Calculated properties

PET-OMAD-S+D3(BJ) (machine-learned potential) predicts that Hf1 Pt1 Se4 [P2/m, no. 10] has a cell volume per atom of 20.7 Å³ per atom.
PBEsol gives ordered Sn0.5Ge0.5 [P6_3/mmc, no. 194] (remark: doubtful: it relaxed to a cell whose proportions differ from the given one's by over 8%) a cell volume per atom of 23.5 Å³ per atom.
PBEsol gives Fe1 Li2 S4 V1 [C2/m, no. 12] a cell volume per atom of 14.2 Å³ per atom.
PBE predicts that C15 ZrZn2 [Fd-3m, no. 227] has a cell volume per atom of 16.9 Å³ per atom. In experiments on it, the volume is 16.86 Å³/atom (diffraction).